Compound, Symmetry, Case, Theory, Result, measured
Pd3B2, R-3c, spin-orbit: if heavy, r²SCAN, "phonon-limited resistivity at room temperature along the most conductive direction (r2SCAN, with any spin-orbit correction) 16.24 micro-ohm cm; r2SCAN electrical resistivity anisotropy ratio (max/min, including any SOC correction) 1.05; Ziman resistivity ρ_e-ph at T = 77 K (r²SCAN plus SOC correction, if any) 2.65 micro-ohm cm; temperature coefficient of the phonon-limited resistivity at room temperature (r2SCAN, with any spin-orbit correction) 0.385 % per K; electron mean free time in the Drude model at room temperature 15.5 fs; unscreened plasma frequency ω_p from the r²SCAN functional 4.37 eV", -
ordered Au₂Ga₀.₄Al₆.₆N₇, "P3m1, #156", -, r²SCAN, decomposition energy ΔE_d (compound minus competing phases) 27 meV atom⁻¹, -
HfBeSi, "Pmmm, #47", -, "r2SCAN, from the Fermi surface", average Drude plasma frequency 2.79 eV, -
Hf₃RuOs₂, "P3̄m1, #164", pair: Os Ru, "a learned potential, in random cells that it relaxed and DFT didn't", MLFF-predicted energy of ordering for MLFF-relaxed structures not relaxed in DFT 1 meV atom⁻¹, -
CaAl2O4, R3, -, r²SCAN, V/N 19.0 Å3/atom, CaAl2O4 (P21/c): volume 12.73 Å³/atom (diffraction)
CsRb₂VTe₄, "Cmc2₁, #36", -, r2SCAN+rVV10, ρ_calc 4.22 g/cm³; decomposition energy ΔE_d (compound minus competing phases) 50 meV atom⁻¹; E_coh per atom 3.08 eV atom⁻¹, -
CsZnInAs₂, "I4̄m2, #119", (001)-oriented surface, r2SCAN+rVV10, ionization potential 1.81 eV, -
Ba₂CeCd₂As₄, "R3̄m, #166", -, r²SCAN, ρ_calc 5.93 g/cm³; decomposition energy ΔE_d (compound minus competing phases) 29 meV atom⁻¹; E_coh per atom 3.52 eV atom⁻¹, -
LaCu₂Ga₈, "I4/mmm, #139", (103)-oriented surface, r²SCAN, surface energy per unit area 0.95 J/m², -
Sn₂TeI₂, "R3̄m, #166", "wavelength: 630, thickness: 500, diameter: 5, bias: 0, gap: HSE06, bands: semilocal", "HSE06, with r2SCAN's spin-orbit correction", theoretical absorber energy bandgap (E_g) in the photodiode 1.05 eV, -
LiC6, P6/mmm, -, r²SCAN, compression modulus 161 GPa, -
TiMoTc₂, "Fm3̄m, #225", -, r²SCAN, ρ_calc 9.50 g/cm³; decomposition energy ΔE_d (compound minus competing phases) -50 meV atom⁻¹; E_coh per atom 6.11 eV atom⁻¹; Fermi-level density of states 0.32 per eV per atom, -